Simulation summary

Calculations on tetragonal ZnO (P42/mnm, No. 136) (ε_biax = -0.5% in the (001) plane) with PW91 yield a strain energy per atom of 0.249 meV/atom and a mean biaxial stress (tension positive) of -0.761 GPa.

With PBEsol, we obtain for W2Ta3 (Fmmm) (on the lattice of W2Mo3) (remark: without LO-TO splitting) a highest Γ-point phonon frequency of 227 cm⁻¹.

Calculations on orthorhombic CSi3O8 (Cmmm, No. 65) with PBE yield a volume of 8 Å^3/atom.

Calculations on tetragonal Al2LuYO6 (I-42m, No. 121) (external pressure of 15 GPa) with PBE0@PBE yield a calculated Eg (direct) of 6.370 eV.

With WC, we obtain for ZrMoPt4Si6 (Pm) a mean density of states in a window of roughly ±0.4 eV centred on EF of 0.283 states/eV per atom.

With optB88-vdW, we obtain for Al2NP (P3m1) a K0 of 110 GPa.

With MACE-MPA-0 (machine-learned potential), we obtain for hexagonal BaLiP (P-62m, No. 189) (ε_biax = +1.6% in the (0001) plane) a volume of 26 Å^3/atom.

Calculations on La2FeAlO6 (P4/mmm) (at 8 GPa) with PBEsol yield a lattice parameter along the a axis of 3.734 angstrom, a lattice parameter c of 7.513 angstrom, a density ρ of 7.239 g/cc, an average nearest-neighbor distance of 2.018 angstrom, a shortest center-to-vertex distance in the Al coordination polyhedron of 1.854 angstrom and a distance from aluminum to the furthest atom in its first coordination sphere of 1.867 angstrom.

Calculations on Pb2SeTe (P4mm) (-0.5% uniaxial strain along [001]) with LDA yield a volume of 30 Å^3/atom.

With revPBE, we obtain for tetragonal RuPbO3 (I4/mcm, No. 140) (remark: doubtful: it includes the strain energy of another functional's geometry) a formation energy per atom of -0.8 eV atom⁻¹.

As measured, YAs (Fm-3m) at ambient pressure has a density of 5.59 g/cm³ (298 K). As measured, YAs (NaCl structure, Fm-3m) at ambient pressure has a = 5.796 Å. With PBE, we obtain for rock-salt YAs (Fm-3m) (at 4.5 GPa) a lattice parameter along the a axis of 5.719 angstrom, a density ρ of 5.817 g/cc, an average nearest-neighbor distance of 2.860 angstrom, a shortest center-to-vertex distance in the As coordination polyhedron of 2.860 angstrom, a distance from arsenic to the furthest atom in its first coordination sphere of 2.860 angstrom and a relative change in volume ΔV/V0 of -5.154 %.

When BiRbF6 (R-3) is measured, the volume is 16.93 Å³/atom (diffraction). Calculations on rhombohedral BiRbF6 (R-3, No. 148) with r²SCAN yield a volume of 17 Å^3/atom.